{"formula": "K2Li2SeTe", "sg": "P4mm", "case": "+2.4% uniaxial strain along [110]", "xc": "mBEEF", "calculated band gap Eg [eV]": 3.3}
{"formula": "NaZnAs", "sg": "P63/mmc", "xc": "HSEsol", "calculated band gap Eg [eV]": 1.2}
{"formula": "Ti6In2O", "sg": "Fm-3m", "xc": "MS1", "remark": "doubtful: the gap is so narrow that the bands may be crossed or inverted", "calculated band gap Eg [eV]": 0.1}
{"formula": "ClLuMoO₄", "sg": "P1̄, #2", "case": "biaxially strained by -1% in the (001) plane", "xc": "DSH+SOC", "calculated band gap Eg [eV]": 5.5}
{"formula": "Ga2PSb", "sg": "R3m", "xc": "PBEsol", "calculated band gap Eg [eV]": 0.0}
{"formula": "BaRaSe₂", "sg": "P4/mmm, #123", "case": "1/1 superlattice", "xc": "GAM", "calculated band gap Eg [eV]": 2.2}
{"formula": "AlGaInN₅Sc₂", "sg": "Cm, #8", "xc": "HSE06", "calculated band gap Eg [eV]": 3.1}
{"formula": "GeNiPd", "sg": "P4/nmm, #129", "case": "uniaxially strained by +0.5% along [001]", "xc": "HSE06", "calculated band gap Eg [eV]": 0.0}
{"formula": "Cu₄Se₄Ti", "sg": "I4̄2m, #121", "case": "at the lattice parameters of Cu₄TiS₄", "xc": "HISS+SOC", "calculated band gap Eg [eV]": 2.3, "lab value": "Cu4Se4Ti (cubic, sulvanite-related 2x2x2 superstructure, F-43c): band gap = 1.15 eV (film, spectroscopic ellipsometry)"}
{"formula": "In₂O₆TiZn", "sg": "R3, #146", "case": "uniaxially strained by -3% along [0001]", "xc": "r2SCANh", "calculated band gap Eg [eV]": 3.8}
{"formula": "Cd₄SSe₂Te", "sg": "Amm2, #38", "xc": "HSE06", "calculated band gap Eg [eV]": 1.1}
{"formula": "Au4Al2Sn3BiSb2", "sg": "I-42m", "xc": "r2SCAN", "calculated band gap Eg [eV]": 0.0}
{"formula": "Rb2TlInO4", "sg": "P2/m", "xc": "PBEsol+D3(BJ)", "calculated band gap Eg [eV]": 1.2}
{"formula": "TiAl3-type Pd₃V", "case": "biaxially strained by +2% in the (001) plane", "xc": "HISS", "remark": "doubtful: the cell isn't fully relaxed", "calculated band gap Eg [eV]": 0.0}
{"formula": "CuAgGa2S2Se2", "sg": "P1", "case": "on the lattice of CuAgIn2S2Se2", "xc": "PBEsol0", "calculated band gap Eg [eV]": 1.8}
{"formula": "YAgSe2", "sg": "P3m1", "xc": "SCAN+rVV10", "calculated band gap Eg [eV]": 2.1}
{"formula": "As₈GeMg₄Sn₃", "sg": "P1, #1", "xc": "HSE06", "calculated band gap Eg [eV]": 1.4}
{"formula": "GeMoSi₃W", "sg": "Amm2, #38", "xc": "HSE06", "calculated band gap Eg [eV]": 0.0}
{"formula": "Ca₄I₅P", "sg": "C2/m, #12", "xc": "r2SCAN", "calculated band gap Eg [eV]": 2.5}
{"formula": "C₂CdNiO₆", "sg": "R3̄, #148", "case": "biaxially strained by +1% in the (0001) plane", "xc": "HSE06", "calculated band gap Eg [eV]": 5.1}
{"formula": "Al₃CuRh₂", "sg": "P4/mmm, #123", "xc": "N12", "calculated band gap Eg [eV]": 0.0}
{"formula": "Mg3Zn2S5", "sg": "R-3m", "xc": "DD-r2SCANH", "calculated band gap Eg [eV]": 3.0}
{"formula": "Cd₂Mg₂STe₃", "sg": "Pmm2, #25", "xc": "HSE06", "calculated band gap Eg [eV]": 2.1}
{"formula": "W4V2CN5", "sg": "P3m1", "case": "on the lattice of Nb4V2CN5", "xc": "LDA", "calculated band gap Eg [eV]": 0.0}
{"formula": "Al₃In₅", "sg": "Amm2, #38", "xc": "HSE06", "calculated band gap Eg [eV]": 0.0}
{"formula": "ScInN2", "sg": "I41/amd", "case": "at 5 GPa", "xc": "LDA (VWN)", "calculated band gap Eg [eV]": 1.6}
{"formula": "tetradymite-type Bi2Te2Se", "sg": "R-3m", "xc": "GW (G₀W₀@r2SCAN)", "calculated band gap Eg [eV]": 0.7, "lab value": "band gap = 0.3 eV"}
{"formula": "AlAsSeSi", "sg": "P3m1, #156", "case": "uniaxial strain ∥ [112̄0]: +2%, transverse dimensions constant", "xc": "HISS+SOC", "calculated band gap Eg [eV]": 1.8}
{"formula": "Mo₂NbW", "sg": "P4/mmm, #123", "xc": "HSE06", "calculated band gap Eg [eV]": 0.0}
{"formula": "zinc-blende CdTe", "sg": "F-43m", "case": "+3% uniaxial strain along [001]", "xc": "MS2", "calculated band gap Eg [eV]": 1.0, "lab value": "CdTe (F-43m): band gap = 1.4 eV (p-type electrode)"}
{"formula": "La2GaNiB2N2", "sg": "P-4m2", "xc": "HISS+SOC", "calculated band gap Eg [eV]": 0.0}
{"formula": "spinel CdIn₂O₄", "sg": "Fd3̄m, #227", "case": "biaxially strained by +2% in the (110) plane", "xc": "HSE06", "calculated band gap Eg [eV]": 2.4}